DFT results

GGA-PBEsol run on U2Co2Sn (P4/mbm), (100) surface, 7.2 Å film finished: calculated band-gap energy = 0.00 eV
HSE06 hybrid DFT run on Al₂Se₃, (110)-oriented film, ~7 Å thick, outermost Se replaced by Te finished: calculated band-gap energy = 2.63 eV
TM run on Cr₃Fe₅Mn₃Si₅ (R3m, #160) (remark: doubtful) finished: calculated band-gap energy = 0.00 eV
DFT-LDA run on Ca₃N₃V (Cmcm, #63), (001) face, 5.0 Å thick finished: calculated band-gap energy = 0.89 eV
HSE06 hybrid DFT run on Y2CuSe (Cmcm), (100) surface, 3.9 Å film finished: calculated band-gap energy = 0.00 eV
DFT-LDA run on BiO₈V₂Y (I4̄m2, #119), (100) face, 7.2 Å thick finished: calculated band-gap energy = 3.14 eV; vs experiment: bulk Bi0.5Y0.5VO4 (alloy, I41/amd): band gap 2.7 eV (diffuse reflectance onset)
HSE06+D3 run on At₄MgSn (C2/m, #12), 2D sheet, 1-layer finished: calculated band-gap energy = 2.35 eV
HISS run on Mn4AlC2As (P-6m2) finished: calculated band-gap energy = 0.00 eV
optB86b-vdW run on AsBi₃Se₃ (P2₁/m, #11) finished: calculated band-gap energy = 0.59 eV
GGA-PBEsol run on Mg₃Pb₄Se₇ (C2/m, #12) finished: calculated band-gap energy = 0.66 eV
HSE06 hybrid DFT run on KO₃Ta (R3̄, #148), (112̄0) face, 8.1 Å thick finished: calculated band-gap energy = 5.86 eV; vs experiment: bulk KO3Ta (Pm-3m): band gap 3.6 eV (powder, diffuse reflectance absorption spectroscopy)
HSE06 hybrid DFT run on As₂Sc₃Se (C2/c, #15) finished: calculated band-gap energy = 0.00 eV
HSE12 run on VMoTaO6 (P-421m), (100) surface, 9.5 Å film (remark: doubtful) finished: calculated band-gap energy = 0.51 eV
HSE06 hybrid DFT run on β-CNb₂, (101̄0) face, 10.9 Å thick finished: calculated band-gap energy = 0.00 eV; vs experiment: bulk NbC0.5 (alloy, orthorhombic): band gap 0 eV (a metal, no gap)
r2SCAN meta-GGA run on Ge₄Ni₂Pt (R3̄m, #166) finished: calculated band-gap energy = 0.00 eV
GGA-PBEsol run on CMo₂Ta, (112̄0)-oriented film, ~8 Å thick, indexed on the ordered crystal's axes, outermost Mo replaced by V finished: calculated band-gap energy = 0.00 eV
HSE06 hybrid DFT run on BaGeSn₂ (I4̄2m, #121) finished: calculated band-gap energy = 0.00 eV
HISS run on Sn₂SrZn (P2₁/m, #11), (010) face, 11.3 Å thick finished: calculated band-gap energy = 0.00 eV
GW (G0W0@r2SCAN) run on Br₄H₄OS₃Zr₄ (R3m, #160) finished: calculated band-gap energy = 3.58 eV
GGA-PBEsol run on MgScGa (F-43m), (110) surface, 9.0 Å film (remark: doubtful: the gap is so narrow that the bands may be crossed or inverted) finished: calculated band-gap energy = 0.10 eV
HISS run on In3Ga2P4Sb (Cm), (010) surface, 6.2 Å film finished: calculated band-gap energy = 1.28 eV
optB88-vdW run on BaIn₂P₂Sr (Imma, #74) finished: calculated band-gap energy = 0.00 eV
HSE12 run on KLiZnTe2 (C2/m) finished: calculated band-gap energy = 2.65 eV
r2SCAN meta-GGA run on MgYSn2 (I4/mmm), (100) surface, 4.5 Å film finished: calculated band-gap energy = 0.00 eV